Simulation summary

compound; symmetry; system; method; remark; result; experiment
In2TeS5; P1; -; r2SCAN+rVV10; -; "density 4.22 g/cc; energy relative to the most stable decomposition products 86 meV atom⁻¹; E_coh 3.29 eV atom⁻¹"; -
MnFeSc2O6; Pmn2_1; -; r2SCAN+U; -; "density 4.46 g/cc; energy relative to the most stable decomposition products 8 meV atom⁻¹"; -
Ti2Ni4P3; Pm; -; r2SCAN+rVV10; -; magnetization M 0.00 μB per atom; -
Al4Mo6O15; P1; -; r2SCAN+U; -; bulk modulus 166 GPa; -
HgCd2O3; R-3m; -; AFQMC on cohesion (with the RPA's size correction); -; "auxiliary-field QMC cohesive energy E_coh 2.81 eV atom⁻¹; proportion of the cohesion energy arising from correlation effects 62 %"; -
Ge2WO7; P-1; -; r2SCAN+rVV10; -; calculated bandgap 0.88 eV; -
AlGe5; Pmma; ISPIN = 1; r2SCAN; -; "density 4.93 g/cc; E_coh 3.78 eV atom⁻¹; density of states at the Fermi energy 0.086 per eV per atom"; -
V9GaSn2; P-3c1; (0001) surface; r2SCAN; -; surface energy 2.15 J/m2; -
AgGa3As2Se2; P-4m2; -; HSE06; -; calculated E_g^dir 0.94 eV; -
InSn3Sb; C2/m; -; r2SCAN+rVV10; -; E_coh 3.19 eV atom⁻¹; -
HfGe4Bi5; Pm; -; r2SCAN+rVV10; -; magnetization M 0.00 μB per atom; -
CaMg2N2; P-3m1; -; r2SCAN; -; calculated bandgap 2.77 eV; band gap = 3.25 eV (powder, optical reflectance)
CoIBr; I2_12_12_1; -; r2SCAN+U; -; "density 4.18 g/cc; energy relative to the most stable decomposition products 1 meV atom⁻¹"; -
LiAlSe2; I-42d; (101) surface; r2SCAN; -; surface energy 0.55 J/m2; -
MnFe2IrO6; P-1; -; r2SCAN+U; -; E_form -1.50 eV atom⁻¹; -
CaNi4O8; F-43m; ISPIN = 1; r2SCAN; -; "density 4.72 g/cc; E_coh 4.55 eV atom⁻¹; density of states at the Fermi energy 1.106 per eV per atom"; -
rutile MnF2; P4_2/mnm; -; r2SCAN; -; calculated E_g^dir 3.05 eV; band gap = 9.0 eV (rutile)
Mn3AlN; Pm-3m; -; r2SCAN; -; E_form -0.42 eV atom⁻¹; -
La3ScGe3; C2/c; -; r2SCAN; -; volume 27.6 Å^3/atom; -
beta-quartz SiO2; -; -; r2SCAN; -; volume 13.7 Å^3/atom; volume = 13.23 Å³/atom (diffraction)
Sr4Lu3F17; R-3; -; HSE06; -; "calculated E_g^dir 8.65 eV; calculated E_g (with SOC) 8.63 eV; density 6.22 g/cc; energy relative to the most stable decomposition products -14 meV atom⁻¹"; -
HfTi2C3; Immm; (103) surface; r2SCAN; -; work function 4.39 eV; -
pyrochlore Bi2Tc2O7; -; (111) surface; r2SCAN+rVV10; may be polar; surface energy 1.29 J/m2; -
Cu5TeS4; I4/mmm; -; r2SCAN+rVV10; -; E_form -0.09 eV atom⁻¹; -